[PBEsol] monoclinic Co6 Ir1 Pt1 Si4 [Pm, #6], +0.5% (001) biaxial strain: net magnetization = 0.20 μB per atom
[WC] double perovskite Ba2FeMoO6 [Fm-3m]: net magnetization = 0.40 μB per atom [observed: net moment = 0.39 μB/atom (give or take 0.1, with Fe on 1.5% of the Mo sites, at 5 K, by SQUID magnetometry, on a polycrystal)]
[PBEsol] monoclinic Co1 F4 Pb1 [C2/m, #12]: net magnetization = 0.50 μB per atom
[r²SCAN] tetragonal Ni2 Pd2 Pt3 [I4mm, #107]: net magnetization = 0.46 μB per atom